DFT results

pyrite-type RhSe2 (Pa-3, #205), (001)-oriented surface, thickness t = 12.2 Å by PBE → ⟨dNN⟩ 2.485 angstrom, height difference between the highest and lowest nuclei in the film 10.62 angstrom, shortest interatomic distance 2.465 angstrom
SnSi5 (P3m1, #156) by PET-OMAD-S (machine-learned potential) (remark: without LO-TO splitting) → top zone-centre optical mode 474 cm^-1
TaNbO5 (Pmn2_1, #31), (100)-oriented surface, thickness t = 5.8 Å by PBEsol → conduction band minimum below the vacuum level 3.92 eV
ZnAl2O4 (I4_1/amd, #141), Sb dopant on a Zn site (Sb(Zn)), sublattice concentration 1/4 by PBEsol → unit-cell parameter a 5.814 angstrom, unit-cell parameter c 8.316 angstrom, doped-site bond distance d_avg, averaged over the 4 nearest neighbours 2.151 angstrom, volume change per atom 5.882 %
ε-Ag3Sn, (001)-oriented surface, thickness t = 5.3 Å by PBE → E_surf 0.55 J m⁻²
AgP2 (P2_1/c, #14) by PBEsol → V/N 18.3 Å³ per atom; vs lab value: volume = 18.76 Å³/atom (diffraction)
aragonite-type SrCO3, (001)-oriented surface, thickness t = 8.4 Å by PBEsol → E_surf 0.62 J m⁻²
HfTi2N3 (Immm, #71), (001)-oriented surface, thickness t = 18.3 Å by SevenNet-l3i5 (machine-learned potential) → E_surf 2.40 J m⁻²
Ga3Al2P4As (Cm), (010) surface, 3.9 Å film by HSE06@PBE → computed Eg 2.67 eV
Pt3Ga7 (Im-3m, #229), neutral Pt monovacancy (V(Pt)), simulation box of 40 atoms by PBEsol → mean density of states in a window of roughly ±0.4 eV centred on EF 0.230 states/eV per atom
Mg14MoGa (Amm2, #38), neutral Mg monovacancy (V(Mg)) (site 4 of 7), simulation box of 32 atoms by AM05 → mean density of states in a window of roughly ±0.4 eV centred on EF 0.550 states/eV per atom
monazite-type SrCrO4, Y dopant on a Sr site (Y(Sr)), sublattice concentration 1/4 by PBE+U → computed maximum gap around the Fermi energy 2.121 eV, computed ε(lowest unoccupied) − ε(highest occupied) 0.000 eV; vs lab value: undoped SrCrO4 (P21/c): band gap = 2.44 eV